{"formula": "LuZrPtAu3", "sg": "Cm", "xc": "DFT (PBE)", "mean atomic volume [Å3/atom]": 19.3}
{"formula": "K2WO4", "sg": "C2/m", "xc": "r2SCAN meta-GGA", "volumetric mass density [g/cc]": 4.221, "average nearest-neighbor distance [Å]": 2.044, "unit-cell edge length a [Å]": 12.40, "b-axis length [Å]": 6.093, "c [Å]": 7.541, "∠(a, c) of the conventional cell [deg]": 115.7, "measured": "density = 4.208 g/cm³ (monoclinic), a = 12.39, b = 6.105, c = 7.56 Å (crystal structure determination, on the paper's own axes)"}
{"formula": "LiBaP", "sg": "P31m", "case": "germanium-for-phosphorus substitution (next to 3 Ba and 6 Li), 1 out of 9", "xc": "DFT-LDA", "remark": "doubtful: it includes the strain energy of another functional's geometry", "ΔE_sub [eV]": 1.82}
{"formula": "ZrHf3O8", "sg": "Cmmm", "case": "(010) surface, d_slab = 6.9 Å", "xc": "DFT-LDA", "electron affinity χ [eV]": 4.03}
{"formula": "SnSi5", "sg": "P3m1", "case": "(11-20) surface, 4.0 Å layer with hydrogen surface passivation", "xc": "revPBE", "ionisation energy [eV]": 5.00}
{"formula": "CoNi3Si8", "sg": "Pmmm", "case": "neutral nickel vacancy defect (site 2 of 2), 24-site supercell, all Δμ = 0 relative to the elemental phases", "xc": "DFT (PBE)", "remark": "doubtful: it includes the strain energy of another functional's geometry", "formation enthalpy [eV]": 2.09}
{"formula": "NiPtGeSi", "sg": "Pmn2_1", "case": "(100) surface, d_slab = 7.1 Å", "xc": "r2SCAN meta-GGA", "remark": "doubtful: it includes the strain energy of another functional's geometry", "specific surface energy [J/m2]": 1.59}
{"formula": "CdGeCl6", "case": "free-standing 2D crystal", "xc": "DFT (PBE)", "ionisation energy [eV]": 7.67}
{"formula": "CuPt-ordered InGaSb2", "case": "tin-for-indium substitution, x_Sn = 14.3%", "xc": "DFT-LDA", "N(E) within ~0.4 eV of EF [states/eV per atom]": 0.124}
{"formula": "TiO2(B)", "sg": "C2/m", "case": "(001) surface, d_slab = 12.7 Å", "xc": "DFT (PBE)", "electron affinity χ [eV]": 4.42, "measured": "TiO2 (phase not stated): electron affinity = 3.9 eV"}
{"formula": "GeSnO4", "sg": "Cmmm", "xc": "DFT (PBEsol)", "calculated minimum direct band gap [eV]": 0.305}
{"formula": "SnGeBiSb3Se8", "case": "free-standing 2D crystal", "xc": "MACE-MPA-0 (machine-learned potential)", "ΔEf [eV/atom]": -0.29}
{"formula": "CdHgSeTe", "sg": "R3m", "xc": "PET-OMat-S (machine-learned potential)", "bulk modulus [GPa]": 37}
{"formula": "Li2TaNbO6", "sg": "Amm2", "case": "(010) surface, d_slab = 6.6 Å", "xc": "HSE06@PBE", "ionisation energy [eV]": 9.03}
{"formula": "Nb", "case": "(110) surface, d_slab = 4.7 Å", "xc": "DFT (PBE)", "specific surface energy [J/m2]": 2.10, "measured": "Nb (Im-3m): mean surface energy = 2.1 J/m² (high temperature, near melting point)"}
{"formula": "W3MoS4Te4", "sg": "P3m1", "case": "neutral Mo interstitial, 36-atom cell", "xc": "rev-vdW-DF2", "largest atomic shift in the host crystal [Å]": 1.042}
{"formula": "Pd2GeSi", "sg": "Pmn2_1", "case": "(100) surface, d_slab = 3.5 Å", "xc": "DFT (PBE)", "average nearest-neighbor distance [Å]": 2.355, "slab thickness between the outermost nuclei [Å]": 2.650, "shortest interatomic distance d_min [Å]": 2.302}
{"formula": "L10 PdPt", "sg": "P4/mmm", "case": "(110) surface, d_slab = 17.5 Å", "xc": "DFT (PBEsol)", "N(E) within ~0.2 eV of EF [states/eV per atom]": 1.838}
{"formula": "InGaTe2", "sg": "R-3m", "case": "(11-20) surface, 4.2 Å film", "xc": "r²SCAN+SOC", "electron affinity χ [eV]": 4.70}
{"formula": "Si2GeSn", "sg": "R3m", "case": "neutral Ge interstitial, 52-atom cell, from the pure elements", "xc": "r2SCAN meta-GGA", "remark": "doubtful", "formation enthalpy [eV]": 3.49}
{"formula": "LuCuAuIn", "sg": "F-43m", "xc": "DFT (PBE)", "N(E) within ~0.4 eV of EF [states/eV per atom]": 0.365, "ω_max(Γ) of the simulation cell [1/cm]": 123.6, "enthalpy of mixing ΔH_mix from the Fm-3m end members LuAu2In and LuCu2In [meV/atom]": 11.39}
{"formula": "Cd4S3O", "sg": "P-43m", "xc": "DFT (PBEsol)", "remark": "doubtful: the gap is so narrow that the bands may be inverted", "hole conductivity effective mass (directional harmonic mean) [m_0]": 0.151}
{"formula": "FeNi2", "sg": "I4/mmm", "xc": "EAM (force field)", "bulk modulus [GPa]": 153}
{"formula": "In2GaAlP4", "sg": "P3m1", "case": "neutral antisite aluminum on the phosphorus sublattice (next to 1 Al and 3 In), 32-atom simulation cell", "xc": "DFT (PBEsol)", "calculated HOMO-LUMO gap [eV]": 0.000}